{"formula": "rock salt ZrN", "lab value": "shear modulus = 153 GPa (rock salt, average shear modulus), Young's modulus = 500 GPa (cubic), C11 = 471 GPa (rock salt), C12 = 88 GPa (295 K, neutron scattering)", "xc": "PBEsol", "electronic DOS in a window of about ±0.2 eV centered on the Fermi energy [states/eV per atom]": 0.321, "average Fermi velocity [10⁵ m/s]": 10.48, "Hill shear modulus [GPa]": 161.0, "polycrystalline Young's modulus (Hill) [GPa]": 403.3, "elastic constant C11 [GPa]": 591.8, "elastic constant C12 [GPa]": 111.8}
{"formula": "ordered Mg₀.₈Zn₀.₂Se", "sg": "I4/m, tetragonal", "xc": "MACE-MPA-0 (machine-learned potential)", "atomic volume [Å3/atom]": 20.5}
{"formula": "Ga₃AlP₃As", "sg": "Cm, monoclinic", "xc": "HSE06+D4", "computed minimum vertical band gap [eV]": 2.378}
{"formula": "TiMoCo₂Al₄ intermetallic", "sg": "Pmm2, orthorhombic", "xc": "EAM (force field)", "Hill shear modulus [GPa]": 38.61, "polycrystalline Young's modulus (Hill) [GPa]": 102.8}
{"formula": "Fe₆PtPd₅ intermetallic", "sg": "P4/mmm, tetragonal", "xc": "MACE-MPA-0 (machine-learned potential)", "elastic constant C44 [GPa]": 97.39}
{"formula": "ordered Ta₀.₅Nb₀.₅P", "sg": "Imm2, orthorhombic", "xc": "PBEsol", "atomic volume [Å3/atom]": 15.5}
{"formula": "Cd2HgS2Se", "sg": "P3m1", "case": "at 0.5 GPa", "xc": "PBE", "ΔV/V [%]": -0.990}
{"formula": "MgLi₂Si₂O₆", "sg": "R3̄, rhombohedral", "case": "at 9 GPa", "xc": "PBE+D3", "harmonic average of the effective mass of holes over crystal directions [mₑ]": 2.115}
{"formula": "MgZr₄GeC₂", "sg": "P6̄m2, hexagonal", "xc": "PET-MAD-S 1.6 (machine-learned potential)", "elastic constant C44 [GPa]": 43.44}
{"formula": "Mn₃Zn₂Al intermetallic", "sg": "P4/mmm, tetragonal", "xc": "PET-OMat-S (machine-learned potential)", "ΔH_f [eV atom⁻¹]": -0.08}
{"formula": "Sn₃Ge₄Se₄Te₃", "sg": "R3m, rhombohedral", "case": "+0.8% equibiaxial strain in (0001)", "xc": "PBEsol", "lattice parameter a [angstrom]": 4.176, "c lattice constant [angstrom]": 71.65, "theoretical density [g/cm^3]": 6.194, "average nearest-neighbor distance [angstrom]": 2.857, "shortest Ge nearest-neighbour distance [angstrom]": 2.747, "largest Ge–ligand distance in the first coordination shell [angstrom]": 3.051}
{"formula": "AlBNAs", "sg": "P6̄m2, hexagonal", "case": "same cell size and shape as GaBNAs", "xc": "PBE0@PBE", "computed band gap [eV]": 1.60}
{"formula": "Nb₂TaCN₂", "sg": "P3m1, trigonal", "case": "+0.5% equibiaxial strain in (0001)", "xc": "PBEsol", "atomic volume [Å3/atom]": 10.9}
{"formula": "RuNbLaKO₆", "sg": "F4̄3m, cubic", "case": "+3% uniaxial strain parallel to [111]", "xc": "PBEsol", "remark": "doubtful", "spin polarization P close to the Fermi level [%]": -51.30}
{"formula": "scandium aluminum nitride Sc₅AlN₆", "sg": "C2/m, monoclinic", "xc": "MACE-MPA-0 (machine-learned potential)", "remark": "without LO-TO splitting", "highest optical phonon frequency at Γ [cm-1]": 648}
{"formula": "LiMg₇ intermetallic", "sg": "P6̄m2, hexagonal", "xc": "r2SCAN", "lowest optical-branch frequency at the BZ center (negative for an imaginary mode) [cm-1]": 105.9}
{"formula": "Pt₃TeSSe₄", "case": "two-dimensional structure, +1.6% uniaxial strain along the shortest lattice vector, other dimensions fixed", "xc": "PBE", "total energy per atom referenced to zero strain [meV atom⁻¹]": 2.022, "σ_2D (uniaxial, tensile positive) [N/m]": 1.107}
{"formula": "Si3C2Ge", "sg": "P63mc", "xc": "PET-OMat-S (machine-learned potential)", "Hill shear modulus [GPa]": 60.52, "polycrystalline Young's modulus (Hill) [GPa]": 158.1, "elastic constant C11 [GPa]": 213.4, "elastic constant C12 [GPa]": 86.20, "elastic constant C13 [GPa]": 97.76, "elastic constant C33 [GPa]": 237.8}
{"formula": "calcium bismuth oxide Ca₄Bi₂O", "sg": "I4/mmm, tetragonal", "xc": "PBE+D3(BJ)", "atomic volume [Å3/atom]": 26.3}
{"formula": "HfWN", "sg": "Cm", "xc": "rSCAN", "electronic DOS in a window of about ±0.2 eV centered on the Fermi energy [states/eV per atom]": 0.310}
{"formula": "Ni₃Ta₃Ge₂Si", "sg": "P6̄, hexagonal", "xc": "MACE-MPA-0 (machine-learned potential)", "Hill shear modulus [GPa]": 82.31, "polycrystalline Young's modulus (Hill) [GPa]": 216.6, "elastic constant C11 [GPa]": 265.1, "elastic constant C12 [GPa]": 135.0, "elastic constant C13 [GPa]": 172.2, "elastic constant C33 [GPa]": 289.2}
{"formula": "WMoO6", "case": "sheet, -0.75% biaxial strain in its plane", "xc": "PBEsol+U", "remark": "doubtful", "IP [eV]": 7.88}
{"formula": "AgCu intermetallic", "sg": "P4/mmm, tetragonal", "case": "-1.5% uniaxial strain parallel to [001]", "xc": "PBEsol", "remark": "doubtful: the k-mesh, or the interpolation on it, may be too coarse", "total energy per atom referenced to zero strain [meV atom⁻¹]": 1.128, "σ_uniaxial (tensile > 0) [GPa]": -1.014}
{"formula": "Janus SnSSe", "lab value": "SnSSe (alloy, P-3m1): band gap = 1.59 eV (nanostructure, diffuse reflectance)", "xc": "GW (G₀W₀@PBE)", "computed band gap [eV]": 1.35}
{"formula": "cadmium strontium iridium oxide Cd₂SrIrO₆", "sg": "Fm3̄m, cubic", "xc": "PBEsol", "electronic DOS in a window of about ±0.2 eV centered on the Fermi energy [states/eV per atom]": 0.443}
{"formula": "Bi₆TeSe₅", "sg": "P3m1, trigonal", "case": "+1% equibiaxial strain in (0001)", "xc": "GFN1-xTB (tight binding)", "atomic volume [Å3/atom]": 27.5}
{"formula": "Ga4PBi2Sb", "sg": "I-42m", "case": "at 1.5 GPa", "xc": "PBE", "atomic volume [Å3/atom]": 28.6}
{"formula": "Cu₆Cl₅I", "sg": "Cmmm, orthorhombic", "xc": "PBE", "remark": "doubtful: the gap is so narrow that the bands may be crossed or inverted", "computed minimum vertical band gap [eV]": 1.269}
{"formula": "Ti₃SeS₂", "sg": "Cm, monoclinic", "case": "-0.8% uniaxial strain parallel to [100]", "xc": "GFN1-xTB (tight binding)", "electronic DOS in a window of about ±0.2 eV centered on the Fermi energy [states/eV per atom]": 1.980}
{"formula": "TiSi₃O₈", "sg": "P3, trigonal", "xc": "rigid-ion Morse (force field)", "atomic volume [Å3/atom]": 17.9}
{"formula": "indium gallium aluminum arsenide InGa₂AlAs₄", "sg": "Cm, monoclinic", "case": "+0.75% uniaxial strain parallel to [001]", "xc": "PET-OMat-S (machine-learned potential)", "total energy per atom referenced to zero strain [meV atom⁻¹]": 0.403, "σ_uniaxial (tensile > 0) [GPa]": 0.676}
{"formula": "3R-InCuO₂", "case": "-3% uniaxial strain parallel to [0001]", "lab value": "unstrained InCuO2 (R-3m): volume = 13.60 Å³/atom (diffraction)", "xc": "LDA", "atomic volume [Å3/atom]": 13.1}